Computed values

formula, symmetry, case, theory, remark, result, experiment
VSn2S6, -, sheet, DFT (PBEsol), -, work function 6.07 eV, -
TiPt, R-3m, -, PET-OMAD-S (machine-learned potential), -, formation energy from the elements -0.61 eV per atom, -
monoclinic BaSeTe, "Cc, #9", -, MACE-MPA-0 (machine-learned potential), -, K0 27 GPa, -
Pb2SnHf3O9, P-3m1, -, PBE+U, -, calculated lowest direct bandgap 2.203 eV, -
tetragonal WMoAgAl5, "P4/mmm, #123", (100) in-plane biaxial strain of +1.2%, PET-MAD-S 1.6 (machine-learned potential), -, strain energy 2.734 meV/atom; average in-plane stress (tensile positive) 2.361 GPa, -
orthorhombic IrNiCu2Al4, "Pmmm, #47", -, DFT (PBE), -, volume per atom 13.2 Å^3/atom, -
tetragonal cadmium diphosphide, "I4122, #98", -, PBE0@PBE, -, calculated VBM–CBM gap 1.95 eV, CdP2 (phase not stated): band gap 2.02 eV
Eu4NiGa12, Im-3m, -, PBE+U, -, cell length a 8.860 Å, -
rhombohedral TlNaCl2, "R-3m, #166", -, DFT (PBE), -, minimum optical phonon frequency ω_min at the Γ point (imaginary modes negative) 52.55 cm⁻¹, -
Lu3Sc5Te, P-62m, -, revPBE, -, density of states within about 0.2 eV of the Fermi energy 1.125 states/eV per atom, -
rhombohedral NiSnI6, "R3, #146", -, mBJ, -, electron effective mass m* 1.31 m_e, -
orthorhombic boron nitride, "Fmm2, #42", -, GW (G0W0@PBE), -, calculated lowest direct bandgap 6.228 eV, "BN (hexagonal (h-BN), P63/mmc): smallest direct gap 6.45 eV (film, doped, 300 K, photocurrent excitation spectroscopy)"
orthorhombic VCo2NiSi2, "Pmc21, #26", (001) in-plane biaxial strain of +0.8%, SevenNet-0 (machine-learned potential), -, volume per atom 11.7 Å^3/atom, -
orthorhombic TaWN2, "Pmm2, #25", (010) in-plane biaxial strain of +3%, vdW-DF2, -, calculated VBM–CBM gap 0.00 eV, -
monoclinic Mg2InVO6, "Cc, #9", (001) in-plane biaxial strain of +2%, DFT (PBE), -, volume per atom 12.6 Å^3/atom, -
trigonal Mn2NCl, "P3m1, #156", spins antiparallel between neighbouring (11-20) planes, revTPSS, doubtful: it includes the strain energy of another functional's geometry, energy relative to the FM-initialized state -174.8 meV per Mn atom, -
chalcopyrite silver indium selenide, "I-42d, #122", under 6 GPa, SevenNet-l3i5 (machine-learned potential), -, volume per atom 26.2 Å^3/atom, AgInSe2 (I-42d) at ambient pressure: volume 27.27 Å³/atom (diffraction)
α-PbF2, Pnma, +1.2% biaxial strain in the (001) plane, DFT (PBEsol), -, minimum optical phonon frequency ω_min at the Γ point (imaginary modes negative) 23.74 cm⁻¹; mean clamped-ion dielectric constant 3.682; long-wavelength index of refraction (isotropic average) 1.919, "unstrained PbF2 (Pnma): refractive index 1.847 (at 589 nm, 9-coordinate polymorph); unstrained PbF2 (fluorite, Fm-3m): electronic permittivity 2.9 (approximate value)"
tetragonal Ba2ZrPbO6, "P4/mmm, #123", -, HSE06@PBE, -, calculated VBM–CBM gap 1.29 eV, -
LiF, Fm-3m, -, DFT (PBEsol), -, Poisson's ratio (Voigt–Reuss–Hill average) 0.209; aggregate compressional wave velocity VP 7.383 km s⁻¹; transverse sound velocity vt of the polycrystalline aggregate 4.478 km s⁻¹; θD^el 736.0 K, "Poisson's ratio 0.216 (rock salt, 295 K, adiabatic, Hill average from single-crystal constants, ultrasonic pulse), longitudinal speed of sound 7.203 km/s (rock salt, 297 K, adiabatic, Hill average from single-crystal constants, resonance), transverse speed of sound 4.285 km/s (rock salt, 297 K, adiabatic, Hill average from single-crystal constants, resonance), Debye temperature 735 K (rocksalt, calorimetric, low-temperature limit)"
monoclinic Ge6SeTe5, "Cm, #8", -, WC, -, hole effective mass mh* harmonically averaged over directions 0.255 m_e, -
rhombohedral WMoS3Se, "R3m, #160", (0001) in-plane biaxial strain of +3%, GFN1-xTB (tight binding), -, electron effective mass m* 0.72 m_e, -
Pd3CuSn4, P-3m1, on the lattice of Au3CuSn4, DFT (PBEsol), -, density of states within about 0.2 eV of the Fermi energy 0.517 states/eV per atom, -
trigonal CaCd2ZnO4, "P3m1, #156", -, DFT (PBEsol), -, hole effective mass mh* harmonically averaged over directions 0.550 m_e, -